- VO2 (Cmcm): r²SCAN+U volume per atom 12 Å³/atom; vs measured: VO2 (P21/c): volume 9.79 Å³/atom (diffraction)
- YMg7 (Cmcm), (001) surface: RPBE DFT-RPBE adsorption energy E_ads of H -0.45 eV
- Pb4PtIr3O14 (Pmna), neutral vacancy on the oxygen sublattice (V_O), O-rich limit: r2SCAN meta-GGA energy of formation 0.2 eV
- Mg15Hf16OsN32 (P-4m2): r²SCANh volume per atom 11 Å³/atom
- Ru2O3 (R-3c): HSE06 hybrid DFT calculated E_g (direct) 1.03 eV, theoretical density 8.03 g/cc, energy relative to the most stable decomposition products 81 meV/atom
- LiCuAl (P-3m1), (10-10) surface: r2SCAN meta-GGA E_surf 0.9 J m-2
- CaCe4N6 (C2/m): r2SCAN meta-GGA volume per atom 17 Å³/atom
- SrGa2O4 (Pnma): r2SCAN meta-GGA theoretical density 6.28 g/cc, energy relative to the most stable decomposition products 101 meV/atom, E_coh 5.05 eV atom⁻¹
- Ir10Be3Ga7 (P4mm): r2SCAN meta-GGA total magnetic moment per atom 0.0 Bohr magnetons per atom
- SrCa3P2I2 (R-3m): r2SCAN meta-GGA shear modulus μ 22 GPa, Young's modulus E 55 GPa
- LaSnAsO (P-3m1): r²SCAN+rVV10 E_f -2.0 eV atom⁻¹
- NiV2MoO9 (C2/m), (001) surface: HSE06, with the vacuum from r²SCAN+rVV10 EA (HSE06, most stable surface) 6.39 eV